Relaxed structures from a DFT study of Pb on Sb's site in Sb2Se3 (Pnma)

They can include metastable forms and reference structures, such as a clean host or a free molecule. Learned potentials proposed many of the starting structures, and made any amorphous part.

A periodic cell (PbSb23Se36, charge -1), relaxed in r2SCAN+rVV10:
60
Lattice="0 0 -11.609 0 -11.9659 0 -12.0115 0 0" pbc="T T T"
Sb -4.258 -8.95 -11.168
Sb -4.278 -4.976 -11.172
Sb -4.256 -1.001 -11.169
Se -10.445 -8.89 -11.06
Se -10.446 -1.159 -11.083
Se -10.452 -5.029 -11.006
Se -6.649 -8.976 -10.106
Se -6.649 -4.986 -10.095
Se -6.647 -1 -10.116
Pb -11.912 -10.998 -9.666
Sb -11.628 -7.008 -9.688
Sb -11.627 -3.02 -9.707
Se -3.484 -10.965 -9.357
Se -3.471 -6.972 -9.354
Se -3.47 -2.985 -9.356
Se -9.504 -3.005 -8.056
Se -9.467 -10.98 -8.033
Se -9.5 -6.987 -8.042
Sb -5.656 -10.938 -7.757
Sb -5.64 -6.947 -7.786
Sb -5.638 -2.965 -7.783
Se -0.653 -4.971 -7.251
Se -0.64 -8.952 -7.241
Se -0.651 -1.009 -7.231
Se -4.458 -8.935 -6.431
Se -4.463 -4.948 -6.426
Se -4.459 -0.962 -6.424
Sb -10.229 -9.038 -6.283
Sb -10.235 -0.975 -6.286
Sb -10.288 -5.006 -6.227
Sb -1.739 -6.957 -5.363
Sb -1.719 -10.945 -5.344
Sb -1.739 -2.967 -5.346
Se -7.489 -11.009 -5.155
Se -7.529 -7.027 -5.171
Se -7.524 -3.023 -5.172
Se -11.343 -10.969 -4.306
Se -11.381 -6.968 -4.286
Se -11.381 -2.997 -4.265
Sb -6.331 -8.998 -3.802
Sb -6.383 -5.019 -3.804
Sb -6.323 -1.042 -3.808
Se -2.503 -8.948 -3.552
Se -2.548 -4.977 -3.549
Se -2.508 -0.981 -3.546
Se -8.518 -8.985 -2.26
Se -8.557 -4.997 -2.256
Se -8.512 -1.006 -2.26
Sb -0.334 -8.928 -1.964
Sb -0.375 -4.965 -2.038
Sb -0.326 -0.989 -1.975
Se -5.369 -10.968 -1.482
Se -5.379 -6.977 -1.483
Se -5.373 -3.002 -1.489
Se -1.598 -10.925 -0.708
Se -1.554 -6.946 -0.623
Se -1.545 -2.955 -0.632
Sb -7.753 -10.99 -0.432
Sb -7.787 -7.02 -0.433
Sb -7.78 -2.99 -0.435

A periodic cell (PbSb23Se36, charge +1), relaxed in r2SCAN+rVV10:
60
Lattice="0 0 -11.609 0 -11.9659 0 -12.0115 0 0" pbc="T T T"
Sb -4.29 -8.961 -11.212
Sb -4.245 -4.993 -11.183
Sb -4.211 -1.006 -11.237
Se -10.504 -8.857 -11.03
Se -10.453 -4.949 -10.914
Se -10.289 -0.872 -10.544
Se -6.561 -1.015 -10.154
Se -6.649 -8.975 -10.118
Se -6.62 -4.988 -10.111
Pb -0.198 -10.809 -9.657
Sb -11.689 -6.954 -9.707
Se -3.487 -10.978 -9.402
Se -3.448 -6.985 -9.379
Sb -11.702 -3.031 -9.428
Se -3.409 -2.994 -9.39
Se -9.433 -11.624 -8.643
Se -9.545 -6.996 -8.015
Se -9.477 -3.098 -7.98
Sb -5.642 -10.965 -7.783
Sb -5.614 -6.951 -7.823
Sb -5.569 -2.978 -7.809
Se -0.63 -4.959 -7.251
Se -0.661 -1.007 -7.287
Se -0.733 -8.932 -7.216
Se -4.475 -8.959 -6.436
Se -4.446 -4.975 -6.415
Se -4.456 -0.962 -6.408
Sb -10.257 -1.055 -6.331
Sb -10.236 -5.021 -6.219
Sb -10.402 -8.816 -6.127
Sb -1.721 -2.998 -5.385
Se -7.611 -11.01 -5.255
Sb -1.794 -10.878 -5.312
Sb -1.836 -6.939 -5.279
Se -7.568 -7.031 -5.203
Se -7.548 -3.043 -5.2
Se -11.33 -7.027 -4.363
Se -11.415 -10.955 -4.273
Se -11.344 -2.93 -4.305
Sb -6.411 -9.029 -3.862
Sb -6.447 -1.019 -3.859
Sb -6.403 -5.036 -3.804
Se -2.501 -8.914 -3.509
Se -2.397 -4.958 -3.494
Se -2.51 -1.015 -3.534
Se -8.565 -8.999 -2.256
Se -8.566 -4.992 -2.246
Se -8.591 -1.007 -2.225
Sb -0.295 -0.913 -2.177
Sb -0.255 -8.904 -1.876
Sb -0.237 -4.904 -1.828
Se -5.356 -10.98 -1.515
Se -5.374 -6.993 -1.527
Se -5.347 -3.011 -1.542
Se -1.574 -10.898 -0.756
Se -1.536 -6.888 -0.597
Se -1.357 -2.887 -0.568
Sb -7.731 -10.99 -0.455
Sb -7.765 -7.018 -0.458
Sb -7.703 -3.011 -0.436

A periodic cell (PbSb23Se36, atomic moments summing to 0.7 μB), relaxed in r2SCAN+rVV10:
60
Lattice="0 0 -11.609 0 -11.9659 0 -12.0115 0 0" pbc="T T T"
Sb -4.254 -8.975 -11.15
Sb -4.268 -4.995 -11.151
Sb -4.251 -1.017 -11.16
Se -10.437 -1.112 -11.058
Se -10.432 -8.859 -11.039
Se -10.437 -4.989 -10.996
Se -6.643 -8.996 -10.098
Se -6.638 -5.005 -10.078
Se -6.64 -1.016 -10.108
Sb -11.673 -2.986 -9.752
Pb -11.935 -10.955 -9.685
Sb -11.673 -6.968 -9.744
Se -3.472 -10.986 -9.35
Se -3.452 -6.994 -9.346
Se -3.453 -3.004 -9.349
Se -9.531 -6.953 -8.07
Se -9.532 -2.966 -8.073
Se -9.48 -10.939 -8.046
Sb -5.624 -6.962 -7.773
Sb -5.624 -2.978 -7.769
Sb -5.642 -10.951 -7.731
Se -0.681 -8.929 -7.257
Se -0.698 -4.943 -7.256
Se -0.682 -0.978 -7.24
Se -4.448 -8.951 -6.411
Se -4.453 -4.963 -6.416
Se -4.447 -0.976 -6.409
Sb -10.265 -8.983 -6.318
Sb -10.314 -4.958 -6.275
Sb -10.26 -0.937 -6.312
Sb -1.74 -6.94 -5.353
Sb -1.718 -10.933 -5.325
Sb -1.73 -2.947 -5.335
Se -7.489 -11.037 -5.168
Se -7.53 -7.055 -5.187
Se -7.525 -3.048 -5.187
Se -11.339 -10.942 -4.286
Se -11.378 -6.942 -4.268
Se -11.368 -2.979 -4.257
Sb -6.353 -9.019 -3.796
Sb -6.393 -5.045 -3.812
Sb -6.341 -1.063 -3.804
Se -2.507 -8.935 -3.534
Se -2.54 -4.954 -3.534
Se -2.501 -0.966 -3.52
Se -8.558 -5.013 -2.251
Se -8.521 -1.027 -2.252
Se -8.531 -9.002 -2.247
Sb -0.349 -4.963 -2.062
Sb -0.329 -8.931 -1.982
Sb -0.313 -0.987 -1.966
Se -5.367 -10.992 -1.488
Se -5.364 -6.998 -1.496
Se -5.362 -3.026 -1.491
Se -1.605 -10.93 -0.717
Se -1.542 -6.938 -0.636
Se -1.537 -2.951 -0.637
Sb -7.739 -11.013 -0.424
Sb -7.762 -7.036 -0.441
Sb -7.757 -3.009 -0.435

A periodic cell (PbSb23Se36, charge -1), relaxed in r2SCAN+rVV10 with forces of up to 0.11 eV/Å left:
60
Lattice="0 0 -11.609 0 -11.9659 0 -12.0115 0 0" pbc="T T T"
Sb -4.315 -9 -11.251
Sb -4.314 -0.949 -11.246
Sb -4.223 -4.974 -11.111
Se -10.519 -9 -10.953
Se -10.49 -5.027 -10.953
Se -10.511 -1.052 -10.952
Se -6.596 -4.985 -10.069
Se -6.601 -8.904 -10.034
Se -6.598 -1.059 -10.028
Sb -11.709 -11.006 -9.614
Sb -11.706 -6.998 -9.595
Sb -11.702 -3.038 -9.601
Se -3.451 -10.961 -9.42
Se -3.386 -6.979 -9.39
Se -3.389 -2.987 -9.382
Se -9.519 -10.981 -8.062
Se -9.512 -6.992 -8.059
Se -9.514 -3.007 -8.057
Sb -5.579 -10.945 -7.819
Sb -5.542 -6.956 -7.81
Sb -5.55 -2.966 -7.807
Se -0.647 -8.97 -7.284
Se -0.634 -4.982 -7.277
Se -0.645 -0.993 -7.286
Se -4.433 -8.962 -6.413
Se -4.395 -4.952 -6.389
Se -4.427 -0.948 -6.421
Sb -10.262 -8.991 -6.245
Sb -10.245 -5.004 -6.242
Sb -10.262 -1.013 -6.246
Sb -1.754 -10.948 -5.35
Sb -1.746 -6.959 -5.359
Sb -1.744 -2.976 -5.364
Se -7.583 -11.004 -5.165
Se -7.512 -7.004 -5.25
Se -7.513 -3.037 -5.246
Se -11.358 -10.969 -4.321
Se -11.357 -6.989 -4.322
Se -11.358 -2.988 -4.325
Sb -6.36 -5.014 -3.911
Sb -6.466 -9.008 -3.749
Sb -6.462 -1.018 -3.75
Se -2.493 -0.989 -3.551
Se -2.493 -8.954 -3.545
Se -2.477 -4.968 -3.548
Se -8.659 -8.863 -2.286
Se -8.537 -4.989 -2.281
Se -8.649 -1.121 -2.288
Sb -0.309 -8.928 -1.995
Sb -0.307 -4.944 -1.978
Sb -0.313 -0.963 -1.999
Se -5.398 -10.972 -1.496
Se -5.388 -6.985 -1.524
Se -5.383 -2.989 -1.515
Se -1.5 -10.923 -0.643
Se -1.511 -6.929 -0.648
Se -1.514 -2.947 -0.648
Sb -7.772 -6.979 -0.49
Sb -7.771 -3.008 -0.49
Pb -7.968 -10.971 -0.253

A periodic cell (PbSb23Se36, charge +1), relaxed in r2SCAN+rVV10:
60
Lattice="0 0 -11.609 0 -11.9659 0 -12.0115 0 0" pbc="T T T"
Pb -8.222 -11.228 -11.379
Sb -4.259 -4.94 -11.252
Sb -4.23 -8.926 -11.159
Se -10.536 -9.003 -11.031
Se -10.481 -5.012 -10.996
Se -10.66 -1.06 -11
Sb -4.285 -1.023 -10.929
Se -6.616 -4.981 -10.112
Se -6.579 -8.92 -10.005
Se -6.639 -1.13 -9.857
Sb -11.783 -10.971 -9.623
Sb -11.67 -6.996 -9.634
Sb -11.735 -3.086 -9.594
Se -3.41 -6.967 -9.41
Se -3.428 -10.976 -9.296
Se -3.434 -2.932 -9.303
Se -9.562 -10.981 -8.129
Se -9.495 -6.986 -8.095
Se -9.526 -2.992 -8.086
Sb -5.627 -6.885 -7.91
Sb -5.649 -11.034 -7.81
Sb -5.627 -2.984 -7.612
Se -0.646 -8.963 -7.338
Se -0.622 -4.983 -7.314
Se -0.641 -0.99 -7.323
Se -4.406 -8.919 -6.566
Se -4.349 -4.989 -6.45
Sb -10.278 -8.972 -6.29
Sb -10.25 -4.987 -6.266
Sb -10.275 -1.022 -6.278
Se -4.472 -0.949 -6.348
Sb -1.731 -10.96 -5.379
Sb -1.72 -6.952 -5.353
Sb -1.742 -2.981 -5.379
Se -7.545 -10.933 -5.246
Se -7.539 -6.97 -5.248
Se -7.496 -3.031 -5.184
Se -11.356 -2.977 -4.358
Se -11.359 -10.963 -4.342
Sb -6.073 -8.93 -4.304
Se -11.332 -6.98 -4.344
Sb -6.334 -4.989 -3.834
Sb -6.494 -0.924 -3.691
Se -2.498 -8.945 -3.586
Se -2.477 -4.966 -3.568
Se -2.535 -0.984 -3.586
Se -8.518 -5.114 -2.288
Se -8.712 -1.098 -2.265
Se -7.842 -9.296 -2.075
Sb -0.358 -8.941 -1.99
Sb -0.326 -4.927 -1.969
Sb -0.375 -0.946 -2.028
Se -5.903 -10.629 -1.619
Se -5.415 -2.967 -1.531
Se -5.236 -6.929 -1.397
Se -1.601 -10.912 -0.691
Se -1.534 -6.92 -0.654
Se -1.561 -2.944 -0.662
Sb -7.858 -3.082 -0.63
Sb -7.595 -7.038 -0.292

A periodic cell (PbSb23Se36, charge +1), relaxed in r2SCAN+rVV10 with forces of up to 0.15 eV/Å left:
60
Lattice="0 0 -11.609 0 -11.9659 0 -12.0115 0 0" pbc="T T T"
Sb -4.25 -9.017 -11.275
Sb -4.244 -0.984 -11.267
Sb -4.159 -4.999 -11.104
Se -10.353 -8.935 -10.951
Se -10.4 -5.029 -10.988
Se -10.374 -1.126 -11.01
Se -6.635 -5.011 -10.319
Se -6.631 -8.965 -10.196
Se -6.621 -1.052 -10.194
Pb -11.999 -11.007 -9.845
Sb -11.582 -7.028 -9.67
Sb -11.6 -3.02 -9.71
Se -3.401 -10.981 -9.497
Se -3.439 -6.964 -9.414
Se -3.431 -3.044 -9.414
Se -9.475 -6.998 -7.986
Se -9.486 -3.003 -8.011
Sb -5.548 -10.957 -7.841
Sb -5.604 -6.969 -7.796
Sb -5.608 -2.973 -7.804
Se -9.001 -10.97 -7.511
Se -0.58 -8.991 -7.223
Se -0.644 -4.981 -7.242
Se -0.588 -0.981 -7.217
Se -4.353 -8.938 -6.543
Se -4.436 -4.965 -6.452
Se -4.352 -1.016 -6.549
Sb -10.251 -5.005 -6.28
Sb -10.281 -8.89 -6.058
Sb -10.281 -1.14 -6.087
Se -7.511 -11.023 -5.566
Sb -1.713 -10.955 -5.375
Sb -1.749 -6.943 -5.378
Sb -1.755 -2.983 -5.359
Se -7.475 -7.021 -5.235
Se -7.474 -3.041 -5.242
Se -11.399 -6.944 -4.255
Se -11.379 -10.973 -4.231
Se -11.404 -3.017 -4.232
Sb -6.328 -5.031 -3.851
Sb -6.433 -1.134 -3.755
Sb -6.408 -8.907 -3.726
Se -2.505 -8.954 -3.552
Se -2.513 -4.978 -3.542
Se -2.502 -0.999 -3.545
Se -8.566 -5.017 -2.352
Se -8.605 -9.06 -2.304
Se -8.605 -0.967 -2.305
Sb -0.33 -8.918 -2.035
Sb -0.361 -4.983 -1.957
Sb -0.305 -1.032 -2.041
Se -5.427 -7.116 -1.757
Se -5.417 -2.895 -1.77
Se -5.367 -10.99 -1.496
Se -1.553 -10.942 -0.726
Se -1.523 -6.958 -0.598
Sb -7.779 -3.029 -0.552
Se -1.505 -2.977 -0.604
Sb -7.79 -7.021 -0.536
Sb -7.743 -10.999 -0.381

A periodic cell (PbSb23Se36, charge +1), relaxed in r2SCAN+rVV10 with forces of up to 0.15 eV/Å left:
60
Lattice="0 0 -11.609 0 -11.9659 0 -12.0115 0 0" pbc="T T T"
Sb -4.255 -8.94 -11.291
Sb -4.247 -0.982 -11.283
Sb -4.212 -4.968 -11.109
Se -10.397 -1.098 -11.082
Se -10.367 -8.884 -10.999
Se -10.453 -4.989 -11.009
Se -6.624 -8.949 -10.173
Se -6.655 -4.969 -10.216
Se -6.608 -0.974 -10.161
Pb -11.983 -10.969 -9.912
Sb -11.644 -2.96 -9.757
Sb -11.624 -7.004 -9.701
Se -3.345 -10.945 -9.516
Se -3.468 -6.959 -9.39
Se -3.461 -2.971 -9.39
Se -9.517 -2.944 -8.067
Sb -5.547 -10.922 -8.045
Se -9.5 -6.969 -8.034
Sb -5.648 -6.94 -7.794
Sb -5.656 -2.942 -7.817
Se -8.595 -10.893 -7.334
Se -0.597 -8.969 -7.282
Se -0.656 -4.935 -7.309
Se -0.617 -0.916 -7.284
Se -4.501 -8.95 -6.492
Se -4.475 -4.935 -6.452
Se -4.545 -0.925 -6.493
Sb -10.26 -4.954 -6.351
Sb -10.312 -8.804 -6.077
Sb -10.318 -1.11 -6.126
Sb -1.762 -10.901 -5.436
Sb -1.772 -6.886 -5.445
Sb -1.782 -2.922 -5.44
Se -7.545 -6.987 -5.213
Se -7.537 -3.02 -5.21
Se -7.919 -10.998 -5.02
Se -11.433 -10.921 -4.285
Se -11.408 -6.887 -4.324
Se -11.413 -2.97 -4.325
Sb -6.364 -8.89 -3.797
Sb -6.373 -5.004 -3.836
Sb -6.341 -1.128 -3.797
Se -2.522 -8.893 -3.609
Se -2.503 -4.927 -3.61
Se -2.526 -0.971 -3.606
Se -8.55 -8.976 -2.286
Se -8.577 -4.973 -2.298
Se -8.532 -0.969 -2.291
Sb -0.346 -8.885 -2.098
Sb -0.326 -0.978 -2.096
Sb -0.387 -4.938 -1.964
Se -5.394 -6.999 -1.638
Se -5.388 -2.95 -1.643
Se -5.363 -10.949 -1.526
Se -1.566 -10.903 -0.785
Se -1.553 -6.917 -0.646
Se -1.541 -2.928 -0.647
Sb -7.779 -6.978 -0.5
Sb -7.767 -3.002 -0.499
Sb -7.745 -10.964 -0.445

A periodic cell (PbSb47Se72, atomic moments summing to 0.7 μB), relaxed in r2SCAN+rVV10:
120
Lattice="0 11.9659 11.609 0 11.9659 -11.609 -12.0115 0 11.609" pbc="T T T"
Se -0.662 10.975 -7.297
Se -0.665 15 -7.296
Sb -1.74 9.001 -5.375
Sb -1.737 12.991 -5.393
Sb -6.344 10.96 -3.845
Se -2.535 6.984 -3.576
Se -2.53 10.988 -3.573
Se -2.531 14.979 -3.568
Se -8.517 10.98 -2.289
Sb -0.327 3.033 -1.988
Sb -0.362 7.02 -2.032
Sb -0.358 10.994 -2.022
Sb -0.357 14.972 -2.019
Sb -0.36 18.946 -2.025
Se -5.357 8.992 -1.529
Se -5.371 12.976 -1.517
Se -5.362 16.966 -1.532
Se -1.558 5.02 -0.666
Se -1.536 9.005 -0.651
Se -1.559 20.95 -0.663
Se -1.537 12.984 -0.646
Se -1.536 16.964 -0.647
Sb -7.752 8.994 -0.48
Sb -7.752 12.963 -0.46
Sb -4.264 7.012 0.421
Sb -4.265 10.989 0.416
Sb -4.269 14.981 0.412
Sb -4.27 18.959 0.416
Se -10.457 10.874 0.506
Se -6.645 6.997 1.478
Se -6.652 10.98 1.469
Se -6.654 14.969 1.47
Pb -11.942 12.995 1.901
Se -3.469 5.009 2.224
Se -3.473 8.998 2.231
Se -3.482 12.983 2.223
Se -3.478 16.965 2.226
Se -3.472 20.951 2.22
Se -9.494 9.006 3.495
Se -9.478 12.991 3.522
Se -9.495 16.973 3.499
Sb -5.638 5.016 3.794
Sb -5.642 9 3.802
Sb -5.651 12.985 3.797
Sb -5.645 16.977 3.799
Sb -5.642 20.962 3.786
Se -0.656 7.004 4.304
Se -0.636 10.995 4.295
Se -0.635 14.976 4.288
Se -0.649 18.973 4.295
Se -4.458 22.95 5.149
Se -4.458 3.014 5.153
Se -4.466 7.005 5.162
Se -4.468 10.99 5.164
Se -4.469 14.976 5.157
Se -4.468 18.967 5.155
Sb -10.279 7.033 5.326
Sb -10.249 11.035 5.26
Sb -10.252 14.946 5.258
Sb -10.286 18.941 5.332
Sb -1.742 5.011 6.242
Sb -1.732 8.997 6.234
Sb -1.73 16.98 6.22
Sb -1.729 12.987 6.257
Se -7.523 1.001 6.405
Se -7.534 4.988 6.401
Se -7.542 8.984 6.4
Se -7.521 12.973 6.415
Se -7.541 16.956 6.4
Se -7.536 20.945 6.402
Se -11.36 5.014 7.287
Se -11.377 8.99 7.295
Se -11.363 12.986 7.26
Se -11.377 16.983 7.299
Sb -6.346 3 7.769
Sb -6.369 6.984 7.76
Sb -6.355 10.969 7.765
Sb -6.351 14.965 7.766
Sb -6.366 18.947 7.759
Se -2.537 7.019 8.042
Se -2.512 10.982 8.035
Se -2.513 14.994 8.029
Se -8.521 2.996 9.321
Se -8.54 6.997 9.324
Se -8.533 10.979 9.332
Se -8.53 14.974 9.332
Se -8.537 18.954 9.325
Sb -0.319 10.963 9.63
Se -5.361 8.98 10.089
Se -5.368 12.979 10.089
Se -5.356 16.977 10.095
Se -1.608 12.983 10.854
Sb -7.758 4.974 11.129
Sb -7.745 8.976 11.136
Sb -7.752 12.971 11.137
Sb -7.742 16.963 11.139
Sb -4.272 10.975 12.023
Sb -4.27 14.986 12.031
Se -10.457 3.148 12.112
Se -10.453 7.056 12.191
Se -10.47 10.991 12.217
Se -10.471 14.978 12.217
Se -10.458 18.921 12.189
Se -6.648 6.989 13.084
Se -6.65 10.983 13.08
Se -6.65 14.972 13.086
Sb -11.644 5.03 13.461
Sb -11.642 20.955 13.46
Sb -11.663 9.006 13.569
Sb -11.652 12.987 13.57
Sb -11.659 16.971 13.571
Se -3.482 12.973 13.829
Se -9.496 8.992 15.148
Se -9.487 12.985 15.149
Se -9.491 16.982 15.145
Sb -5.645 12.988 15.426
Sb -10.27 10.985 16.957
Sb -10.27 14.985 16.954
Se -11.359 8.993 18.902
Se -11.35 12.987 18.904

A periodic cell (PbSb47Se72, charge -1), relaxed in r2SCAN+rVV10:
120
Lattice="0 11.9659 11.609 0 11.9659 -11.609 -12.0115 0 11.609" pbc="T T T"
Se -0.638 10.944 -7.28
Se -0.637 14.978 -7.281
Sb -1.724 8.973 -5.369
Sb -1.704 12.964 -5.396
Sb -6.327 10.955 -3.827
Se -2.54 6.969 -3.559
Se -2.516 10.972 -3.566
Se -2.516 14.952 -3.564
Se -8.505 10.967 -2.277
Sb -0.319 3.01 -1.97
Sb -0.356 6.989 -2.027
Sb -0.352 10.966 -2.01
Sb -0.351 14.954 -2.01
Sb -0.351 18.929 -2.025
Se -5.351 8.973 -1.514
Se -5.363 12.961 -1.5
Se -5.356 16.948 -1.513
Se -1.546 4.992 -0.646
Se -1.525 8.973 -0.64
Se -1.523 12.961 -0.634
Se -1.524 16.948 -0.64
Se -1.545 20.93 -0.649
Sb -7.751 8.988 -0.462
Sb -7.748 12.956 -0.447
Sb -4.251 6.99 0.426
Sb -4.251 10.971 0.424
Sb -4.251 14.959 0.422
Sb -4.252 18.94 0.426
Se -10.452 10.849 0.513
Se -6.63 6.983 1.484
Se -6.64 10.968 1.473
Se -6.639 14.953 1.474
Pb -11.92 12.963 1.934
Se -3.463 4.99 2.234
Se -3.473 8.98 2.238
Se -3.482 12.963 2.237
Se -3.472 16.946 2.238
Se -3.463 20.935 2.233
Se -9.467 8.983 3.517
Se -9.439 12.96 3.533
Se -9.466 16.942 3.519
Sb -5.633 4.992 3.795
Sb -5.645 8.978 3.808
Sb -5.658 12.965 3.809
Sb -5.644 16.953 3.807
Sb -5.636 20.941 3.793
Se -0.633 6.979 4.312
Se -0.625 10.969 4.306
Se -0.628 14.955 4.305
Se -0.634 18.944 4.31
Se -4.445 2.995 5.157
Se -4.456 6.983 5.16
Se -4.461 10.969 5.162
Se -4.461 14.954 5.162
Se -4.457 18.944 5.157
Se -4.445 22.93 5.156
Sb -10.219 11.017 5.28
Sb -10.218 14.901 5.278
Sb -10.267 7.007 5.35
Sb -10.266 18.913 5.353
Sb -1.724 4.987 6.241
Sb -1.733 8.971 6.237
Sb -1.733 16.957 6.237
Sb -1.736 12.964 6.277
Se -7.506 0.993 6.417
Se -7.522 4.98 6.42
Se -7.525 8.976 6.422
Se -7.499 12.959 6.439
Se -7.523 16.942 6.422
Se -7.519 20.939 6.419
Se -11.357 4.985 7.287
Se -11.37 8.965 7.319
Se -11.346 12.962 7.294
Se -11.37 16.96 7.32
Sb -6.33 2.99 7.784
Sb -6.349 6.973 7.779
Sb -6.326 10.958 7.786
Sb -6.325 14.952 7.787
Sb -6.346 18.937 7.777
Se -2.516 10.953 8.044
Se -2.516 14.971 8.043
Se -2.535 6.989 8.051
Se -8.507 2.985 9.333
Se -8.522 6.978 9.339
Se -8.508 10.959 9.346
Se -8.508 14.957 9.346
Se -8.519 18.939 9.336
Sb -0.317 10.944 9.636
Se -5.351 8.965 10.11
Se -5.355 12.961 10.106
Se -5.35 16.956 10.108
Se -1.588 12.962 10.879
Sb -7.741 12.955 11.148
Sb -7.756 4.957 11.15
Sb -7.737 8.959 11.158
Sb -7.736 16.953 11.155
Sb -4.25 10.96 12.035
Sb -4.251 14.969 12.034
Se -10.454 3.111 12.123
Se -10.448 7.034 12.205
Se -10.458 10.973 12.231
Se -10.457 14.952 12.231
Se -10.445 18.89 12.204
Se -6.631 6.973 13.094
Se -6.632 10.966 13.09
Se -6.632 14.956 13.091
Sb -11.609 4.999 13.488
Sb -11.609 20.926 13.483
Sb -11.637 8.985 13.593
Sb -11.637 12.964 13.595
Sb -11.638 16.941 13.591
Se -3.471 12.963 13.839
Se -9.47 8.963 15.162
Se -9.461 12.96 15.157
Se -9.471 16.96 15.161
Sb -5.637 12.967 15.432
Sb -10.258 10.963 16.968
Sb -10.262 14.957 16.968
Se -11.359 8.975 18.902
Se -11.349 12.963 18.902

A periodic cell (PbSb47Se72, charge +1), relaxed in r2SCAN+rVV10:
120
Lattice="0 11.9659 11.609 0 11.9659 -11.609 -12.0115 0 11.609" pbc="T T T"
Pb -0.181 13.149 -9.642
Se -0.646 10.952 -7.284
Se -0.726 15.029 -7.24
Sb -1.752 8.997 -5.345
Sb -1.759 13.013 -5.284
Sb -6.393 10.959 -3.799
Se -2.525 7.007 -3.531
Se -2.523 10.979 -3.525
Se -2.512 15.01 -3.508
Se -8.562 10.975 -2.21
Sb -0.336 7.01 -1.988
Sb -0.329 10.994 -1.992
Sb -0.309 3.049 -1.891
Sb -0.312 14.952 -1.949
Sb -0.273 18.989 -1.807
Se -5.35 8.966 -1.515
Se -5.343 12.963 -1.496
Se -5.353 16.959 -1.499
Se -1.563 5.044 -0.625
Se -1.512 8.998 -0.622
Se -1.513 12.985 -0.622
Se -1.504 16.967 -0.565
Se -1.365 21.016 -0.542
Sb -7.71 8.968 -0.42
Sb -7.721 12.968 -0.439
Sb -4.252 6.971 0.444
Sb -4.201 10.964 0.415
Sb -4.247 14.972 0.447
Sb -4.24 18.958 0.441
Se -10.243 11.123 1.127
Se -6.633 6.976 1.499
Se -6.565 10.957 1.477
Se -6.628 14.966 1.501
Se -3.47 4.985 2.246
Se -3.439 8.969 2.241
Se -3.448 12.965 2.239
Se -3.455 20.951 2.248
Se -3.465 16.964 2.256
Se -9.4 12.341 3.03
Se -9.517 17.006 3.557
Se -9.43 8.826 3.672
Sb -5.625 5 3.824
Sb -5.596 8.984 3.819
Sb -5.63 12.957 3.79
Sb -5.641 16.965 3.804
Sb -5.622 20.946 3.815
Se -0.644 10.984 4.348
Se -0.615 18.933 4.332
Se -0.644 7.038 4.362
Se -0.647 14.953 4.353
Se -4.45 3.003 5.194
Se -4.432 6.98 5.195
Se -4.443 10.983 5.181
Se -4.479 14.953 5.169
Se -4.469 18.947 5.189
Se -4.466 22.939 5.209
Sb -10.236 10.884 5.274
Sb -10.211 19.037 5.268
Sb -10.279 6.885 5.496
Sb -10.417 15.145 5.495
Sb -1.706 8.956 6.236
Sb -1.756 13.006 6.246
Sb -1.777 5.052 6.29
Sb -1.799 16.927 6.331
Se -7.532 1.009 6.438
Se -7.516 4.992 6.45
Se -7.521 8.966 6.43
Se -7.605 12.959 6.37
Se -7.566 16.946 6.413
Se -7.551 20.939 6.436
Se -11.402 4.971 7.339
Se -11.362 8.994 7.305
Se -11.376 12.997 7.341
Se -11.299 16.953 7.252
Sb -6.403 14.936 7.743
Sb -6.342 2.996 7.815
Sb -6.335 6.978 7.818
Sb -6.399 10.99 7.75
Sb -6.387 18.938 7.8
Se -2.418 6.984 8.132
Se -2.53 10.965 8.074
Se -2.528 14.971 8.094
Se -8.52 2.99 9.37
Se -8.517 6.985 9.356
Se -8.54 10.977 9.357
Sb -0.326 11.005 9.441
Se -8.546 14.953 9.358
Se -8.543 18.949 9.381
Se -5.343 8.991 10.098
Se -5.365 12.968 10.118
Se -5.37 16.943 10.105
Se -1.579 12.985 10.89
Sb -7.744 4.979 11.169
Sb -7.721 8.981 11.16
Sb -7.745 12.965 11.169
Sb -7.749 16.943 11.17
Sb -4.259 10.977 12.027
Sb -4.289 14.967 12.025
Se -10.505 3.167 12.193
Se -10.443 7.078 12.213
Se -10.46 11.005 12.241
Se -10.459 14.95 12.258
Se -10.453 18.934 12.332
Se -6.62 6.996 13.106
Se -6.628 10.975 13.1
Se -6.651 14.961 13.115
Sb -11.653 5.089 13.498
Sb -11.675 9.033 13.558
Sb -11.657 12.975 13.614
Sb -11.652 16.931 13.626
Sb -11.644 20.874 13.842
Se -3.506 12.97 13.853
Se -9.485 9.04 15.14
Se -9.479 12.976 15.177
Se -9.473 16.929 15.209
Sb -5.651 12.971 15.482
Sb -10.274 11.007 17.015
Sb -10.249 14.953 16.965
Se -11.391 12.976 18.943
Se -11.355 9.008 18.956
